{"compound": "KOH·H2O", "space_group": "P21/c, No. 14", "method": "DFT-r2SCAN", "E(VB) − E(VB−1) [eV]": 0.00}
{"compound": "Na5MoO4N", "space_group": "Cmcm, No. 63", "method": "DFT-r2SCAN", "4d orbital population per Mo atom (occupied states)": 3.6, "molybdenum 4d band centre (filled states only, valence band top at zero) [eV]": -3.45, "2p orbital population per O atom (occupied states)": 5.1, "oxygen 2p band centre (filled states only, valence band top at zero) [eV]": -1.69, "2p orbital population per N atom (occupied states)": 4.1, "nitrogen 2p band centre (filled states only, valence band top at zero) [eV]": -1.24}
{"compound": "Sc2CuSb4", "space_group": "P-4m2, No. 115", "method": "DFT-r2SCAN", "average partial charge on scandium by Bader partitioning [e]": 1.55, "average partial charge on copper by Bader partitioning [e]": -0.41, "average partial charge on antimony by Bader partitioning [e]": -0.67}
{"compound": "Mn2Ta9S6", "space_group": "P-62m, No. 189", "method": "DFT-r2SCAN", "D(EF) with spin-orbit interaction [per eV per atom]": 0.45, "atomisation energy per atom including spin-orbit effects [eV per atom]": 6.16}
{"compound": "Au5SiSb", "space_group": "P4/mmm, No. 123", "method": "DFT-r2SCAN", "5p orbital population per Sb atom (occupied states)": 3.5, "centre of gravity of the occupied Sb 5p states with respect to the Fermi energy [eV]": -4.18}
{"compound": "ordered Rb0.5Li0.5Te0.5S1.5", "space_group": "Cmcm, No. 63", "method": "r²SCAN+rVV10", "average volume per atom [Å3/atom]": 24}
{"compound": "ErCu4Al8", "space_group": "I4/mmm, No. 139", "method": "DFT-r2SCAN", "average volume per atom [Å3/atom]": 15}
{"compound": "Na2U(PO4)2", "space_group": "P-3", "method": "r²SCAN+U", "average volume per atom [Å3/atom]": 15}
{"compound": "MnH2Br6", "space_group": "C2/c, No. 15", "method": "r²SCAN+U+rVV10", "average spin moment ms per Mn site including the moments it induces [μ_B]": 3}
{"compound": "Y6NiAs2", "space_group": "P-62m, No. 189", "method": "DFT-r2SCAN", "partial DOS of Y 4d states at EF per eV and Y atom": 0.62, "partial DOS of Ni 3d states at EF per eV and Ni atom": 0.24, "partial DOS of As 4s states at EF per eV and As atom": 0.009, "partial DOS of As 4p states at EF per eV and As atom": 0.079}
{"compound": "Ti3FePd12", "space_group": "P4/mmm, No. 123", "method": "DFT-r2SCAN", "bulk modulus K [GPa]": 194}
{"compound": "LaRuGa5", "space_group": "P4/mmm, No. 123", "method": "DFT-r2SCAN", "partial DOS of La 5d states at EF per eV and La atom": 0.33, "partial DOS of La 4f states at EF per eV and La atom": 0.085, "partial DOS of Ru 4d states at EF per eV and Ru atom": 0.54, "partial DOS of Ga 4s states at EF per eV and Ga atom": 0.028, "partial DOS of Ga 4p states at EF per eV and Ga atom": 0.21}
{"compound": "IrIn4S2", "space_group": "C2/m", "method": "r²SCAN+rVV10", "5d orbital population per Ir atom (occupied states)": 8.2, "centre of gravity of the occupied Ir 5d states with respect to the Fermi energy [eV]": -2.28, "5s orbital population per In atom (occupied states)": 1.2, "centre of gravity of the occupied In 5s states with respect to the Fermi energy [eV]": -5.19, "5p orbital population per In atom (occupied states)": 1.6, "3p orbital population per S atom (occupied states)": 4.6}
{"compound": "NiInNbSe3", "space_group": "P21/m, No. 11", "method": "DFT-r2SCAN", "shortest Ni–Se distance [Å]": 2.36, "shortest Nb–Se distance [Å]": 2.51, "shortest In–Se distance [Å]": 3.00}
{"compound": "Zn2ScAsO6", "space_group": "C2/c", "method": "DFT-r2SCAN", "average volume per atom [Å3/atom]": 11}
{"compound": "monazite-type yttrium orthophosphate", "method": "GW (G0W0@r²SCAN)", "calculated band gap Eg [eV]": 9.0, "experiment": "YPO4 (I41/amd): optical gap 8.55 eV (powder, 7 K, exciton peak in VUV luminescence excitation spectrum)"}